Calculations on rutile-type VF<sub>2</sub> with GGA-PBE yield a magnetic moment of 1.0 μB per atom.

Calculations on Mg<sub>2</sub>PCl (R3m, no. 160) with HSE06@PBE yield a theoretical band gap of 1.1 eV.

Calculations on ScAlN<sub>2</sub> (P4/mmm, no. 123) with GGA-PBE yield a formation energy of -1.4 eV per atom.

Calculations on Cr3Si-type PtMo<sub>3</sub> with GGA-PBE (remark: doubtful) yield a density of states within about 0.2 eV of the Fermi level of 0.945 states/eV per atom.

With GFN1-xTB (tight binding), we obtain for a sheet of TaNbMo2Se8 (+0.75% uniaxial strain in its plane, at right angles to a shortest lattice vector) (remark: doubtful: the gap is so narrow that the bands may be crossed or inverted) a theoretical smallest direct gap of 0.035 eV.

With HSE06@PBE, we obtain for InAl<sub>3</sub>N<sub>4</sub> (Cm, no. 8) (uniaxially strained by +1.5% along [010]) a theoretical band gap of 3.5 eV.

With GGA-PBE, we obtain for TiZrSrBaO<sub>6</sub> (Pmmm, no. 47) a lattice constant a of 4.116 Å, a lattice constant b of 5.771 Å, a lattice constant c of 5.775 Å, a density of 5.570 g/cm³, a mean distance to the nearest neighbour of 2.183 Å and a shortest distance from Sr to its first shell of neighbours of 2.882 Å.

When HgS (P3221) is measured, the highest zone-centre phonon is 347.6 cm⁻¹ (cinnabar, powder, Raman spectroscopy). With GGA-PBE, we obtain for HgS (P3<sub>2</sub>21, no. 154) (remark: without LO-TO splitting) a highest zone-center phonon of 337 cm⁻¹.

Calculations on a sheet of SnHfSe<sub>2</sub>Te<sub>2</sub> (biaxial in-plane strain ε = -1.5%) with GGA-PBE (remark: doubtful) yield an energy relative to the unstrained cell of 4.448 meV/atom.

With GGA-PBE, we obtain for Al<sub>6</sub>InPAs<sub>6</sub> (Imm2, no. 44) a density of 3.757 g/cm³, a mean distance to the nearest neighbour of 2.479 Å, a lattice constant a of 4.074 Å, a lattice constant b of 4.074 Å, a lattice constant c of 40.33 Å and a mean distance from the In site to its 4 nearest neighbours of 2.630 Å.

Calculations on Hg<sub>2</sub>CdMg<sub>2</sub>Te<sub>5</sub> (I-4m2, no. 119) (-1.5% (110) biaxial strain) with LDA yield a hole mass (harmonic mean over directions) of 0.143 m_e, an energy relative to the unstrained cell of 1.913 meV/atom and a mean in-plane stress, positive in tension of -0.612 GPa.

With PBE+U, we obtain for PtGdGe<sub>3</sub> (Cmmm, no. 65) a lattice constant a of 4.294 Å, a lattice constant b of 22.56 Å and a lattice constant c of 4.232 Å.

With GGA-PBEsol, we obtain for SnTiTe<sub>4</sub> (Imma, no. 74) a density of 6.369 g/cm³, a mean distance to the nearest neighbour of 2.791 Å, a lattice constant a of 7.580 Å, a lattice constant b of 8.085 Å, a lattice constant c of 11.52 Å and a mean distance from the Te site to its 3 nearest neighbours of 2.860 Å.

Calculations on trigonal SSeSn$_3$Te (P3m1) with AM05 yield a volume of 27 Å³ per atom.

With PBE+D3(BJ), we obtain for a sheet of GaS (on the lattice of GaSe) an electron affinity of 4.6 eV.

With r²SCAN, we obtain for GeSiO<sub>4</sub> (Cmmm, no. 65) (uniaxially strained by +3% along [100]) a longest distance from Si to its first shell of neighbours of 1.858 Å and a mean transverse strain of -0.343 %.